Simulation summary

- Cu6 Pd5 Pt1 (Cmmm), (010) surface, 12.6 Å thin film: DFT-PBEsol (remark: doubtful) D(E) averaged from about 0.2 eV below to about 0.2 eV above E<sub>F</sub> 1.141 states/eV per atom
- Ag1 Au2 (Pnma), neutral Ag on the Au site (site 2 of 2), 24-site supercell, μ_Au at the Au-rich limit: mBEEF (remark: doubtful: it includes the strain energy of another functional's geometry) formation energy 0.13 eV
- Ag1 Al3 Cu3 (P1): DFT (r2SCAN) D(E) averaged from about 0.4 eV below to about 0.4 eV above E<sub>F</sub> 0.263 states/eV per atom, Voigt–Reuss–Hill shear modulus 45.24 GPa, Young's modulus E in the Hill approximation 121.0 GPa, ΔH<sub>mix</sub> relative to Ag<sub>4</sub>Al<sub>3</sub> (R3) and Cu<sub>4</sub>Al<sub>3</sub> (R3) 28.07 meV/atom, ν<sub>VRH</sub> 0.337, longitudinal wave velocity of the polycrystalline aggregate 5.298 km s⁻¹
- Hf1 Mg1 Pt2 Sb2 (Fdd2), neutral Hf on the Pt site, 24-atom supercell: optB86b-vdW calculated energy of the lowest unoccupied state relative to the highest occupied state 0.000 eV
- Al3 W1 (C2/m), neutral interstitial H, 32-atom supercell: DFT (r2SCAN) D(E) averaged from about 0.4 eV below to about 0.4 eV above E<sub>F</sub> 0.179 states/eV per atom
- Ag2 Br2 Cl3 Cs3 (Fmmm), Te substituting for Cl (next to 6 Cs), 1 of 9 replaced: DD-r²SCANH (remark: doubtful: the run may have ended in a false, metastable or unconverged electronic or spin state) calculated widest band gap in the vicinity of the Fermi level 2.276 eV, calculated energy of the lowest unoccupied state relative to the highest occupied state 0.000 eV
- BiSeBr (P3m1), sheet, 4 layers: r²SCAN+D3(BJ) (remark: doubtful) conduction band minimum below the vacuum level 4.44 eV
- Ca3 Cu7 Mg1 Zn1 (R3m): hybrid DFT (HSE06) D(E) averaged from about 0.4 eV below to about 0.4 eV above E<sub>F</sub> 0.400 states/eV per atom
- Ag1 Au1 Zr2 (P4mm), neutral Zr on the Ag site, relative to the pure elements, supercell of 32 atoms: PET-MAD-S 1.6 (machine-learned potential) formation energy 0.78 eV
- marrite (AgPbAsS<sub>3</sub>): DFT-PBEsol mean atomic volume 22.4 Å3/atom [expt.: volume 22.90 Å³/atom (diffraction)]
- Hf2 S3 Se1 (Pm): evGW0@r²SCAN calculated E<sub>g</sub> 1.82 eV
- chalcopyrite magnesium silicon arsenide (I-42d), Au substituting for Si, doped with 25% gold: hybrid DFT (HSE06) calculated widest band gap in the vicinity of the Fermi level 0.652 eV, calculated energy of the lowest unoccupied state relative to the highest occupied state 0.000 eV [expt.: undoped MgSiAs2 (I-42d): band gap 1.83 eV]
- Co1 Sn2 Y6 (P31m): HSE12s (remark: doubtful: the average over energy may be far from the value at the Fermi level itself, and can even change the other way) D(E) averaged from about 0.4 eV below to about 0.4 eV above E<sub>F</sub> 0.966 states/eV per atom
- Pb4SnSe4Te (Cm), neutral Sn-on-Se antisite (site 2 of 4), 30-atom cell: DFT (r2SCAN) average outward relaxation of the first-neighbor shell around the defect 0.000 Å, maximum atomic displacement in the host lattice 0.091 Å
- Cd2 S2 Se1 Sn2 Te1 (Pmm2): MACE-MPA-0 (machine-learned potential) ΔH<sub>mix</sub> relative to SnCdSSe (Pmmn) and SnCdSTe (Pmmn) 4.315 meV/atom
- NiTe (R3m), sheet, 1 layer: DFT (LDA) D(E) averaged from about 0.2 eV below to about 0.2 eV above E<sub>F</sub> 0.898 states/eV per atom